{"formula": "CsCl-type CsI", "sg": "Pm-3m", "case": "(110) surface, 15.9 Å film", "xc": "GGA-PBE", "electron affinity (EA) [eV]": 1.40, "experimental value": "CsI (Pm-3m): electron affinity = 0.1 eV"}
{"formula": "ordered SnS0.5Se1.5", "sg": "Pc", "case": "2D sheet, number of layers: 2", "xc": "r²SCAN", "remark": "doubtful", "electron affinity (EA) [eV]": 5.16}
{"formula": "GaIn3SSe3", "case": "2D sheet", "xc": "r²SCAN", "remark": "doubtful", "electron affinity (EA) [eV]": 4.37}
{"formula": "Sb2Sc2SeTe5", "sg": "Cm", "case": "(010) face, slab thickness = 4.0 Å", "xc": "HSE06", "electron affinity (EA) [eV]": 3.81}
{"formula": "CdHg4SeTe4", "sg": "R3m", "case": "(11-20) face, slab thickness = 9.1 Å", "xc": "GGA-PBEsol", "electron affinity (EA) [eV]": 4.31}
{"formula": "RbTlTe (rubidium thallium telluride)", "sg": "Pnma", "case": "(010) face, slab thickness = 5.1 Å", "xc": "GGA-PBEsol", "electron affinity (EA) [eV]": 1.36}
{"formula": "tungsten(IV) sulfide", "case": "v_S[0] defect in a sheet, simulation box of 36 atoms", "xc": "GGA-PBEsol", "electron affinity (EA) [eV]": 4.43}
{"formula": "BiNbS2Se2", "sg": "Pm", "case": "2D sheet, 1L", "xc": "PBE+D3(BJ)", "electron affinity (EA) [eV]": 5.26}
{"formula": "Na3As-type trirubidium arsenide", "sg": "P6_3/mmc", "case": "(0001) face, slab thickness = 5.4 Å", "xc": "LDA", "electron affinity (EA) [eV]": 2.19}
{"formula": "WZ aluminium arsenide", "case": "(10-10) face, slab thickness = 10.4 Å", "xc": "PBE+SOC", "electron affinity (EA) [eV]": 3.81, "experimental value": "AlAs (F-43m): electron affinity = 3.56 eV"}
{"formula": "antifluorite dipotassium telluride", "case": "(111) face, slab thickness = 14.3 Å", "xc": "r²SCAN", "electron affinity (EA) [eV]": 1.10}
{"formula": "rock-salt muriate of potash", "case": "(001) face, slab thickness = 15.6 Å", "xc": "PBE+D3(BJ)", "electron affinity (EA) [eV]": 1.15, "experimental value": "KCl (Fm-3m): electron affinity = 0.6 eV (published photoelectric threshold minus luminescence-excitation gap)"}